Simulation summary

A 2D slab of gallium telluride was studied in PBE+D3(BJ), where its ionization potential equals 5.31 eV.
Within DFT (PBE), the (100) tetragonal strontium titanate surface (space group I4/mcm, No. 140) (slab thickness = 5.6 Å) is found to have an ionization potential of 5.44 eV. Measurements on SrTiO3 (cubic perovskite, Pm-3m) find an ionisation energy of 7.5 eV ((001) face, photoelectron spectroscopy).
Within TPSS, the (0001) α-quartz germanium dioxide surface (space group P3₂21, No. 154) (slab thickness = 7.6 Å) is found to have an ionization potential of 8.24 eV.
Within DFT (PBE), the (010) surface plane of sodium cuprate(III) (space group C2/m, No. 12) (slab thickness = 8.3 Å) is found to have an ionization potential of 4.14 eV.
Within PW91, the (112̄0) GeSi₅ surface (space group P3m1, No. 156) (H-passivated thin film, t = 7.8 Å) is found to have an ionization potential of 4.78 eV.
A sheet of 1T-SnSe2 (space group P-3m1) (1 layer) was studied in DFT-LDA, where its ionization potential equals 6.17 eV.
The (100) surface of Ga4AlP5 (space group I-4) (8.7 Å film) was studied in DFT (PBE), where its ionization potential equals 4.63 eV.
Within DFT (PBE), the (100) zinc metasilicate surface (space group C2/m, No. 12) (slab thickness = 11.8 Å) is found to have an ionization potential of 6.35 eV.
A 2D slab of Ge₂TeSe (space group Pmc2₁, No. 26) (2 monolayers) was studied in rev-vdW-DF2 (remark: doubtful: the cells may differ in a second way, such as a distortion that only some of them made, so their differences needn't come from the stated change), where its ionization potential equals 4.41 eV.
Within WC, the (112̄0) AlBAsSb surface (space group R3m, No. 160) (slab thickness = 3.9 Å) is found to have an ionization potential of 5.11 eV.
Within DFT (PBEsol), the (111) alpha-tin surface (H-passivated thin film, t = 11.3 Å) is found to have an ionization potential of 4.56 eV.
The (100) surface of BVS4 (space group I-4) (10.1 Å film) was studied in DFT (PBEsol), where its ionization potential equals 5.25 eV.
A 2D slab of Al₃In₂GaTe₂Se₄ was studied in HSE06@PBE (remark: doubtful), where its ionization potential equals 6.23 eV.
Within PBE+D3(BJ), a 2D slab of In₃GaSe₄ (space group Pm, No. 6) (2 monolayers) (remark: doubtful) is found to have an ionization potential of 5.68 eV.
Within DFT (PBEsol), a P atom occupying a S lattice site in a sheet of MoSTe (dopant: P, 14.3%) (remark: doubtful) is found to have an ionization potential of 4.39 eV.
Within DFT-LDA, a thin film exposing the (001) face of sodium chloride (roughly 14 Å in thickness, outermost Na sites occupied by Li) is found to have an ionization potential of 7.13 eV.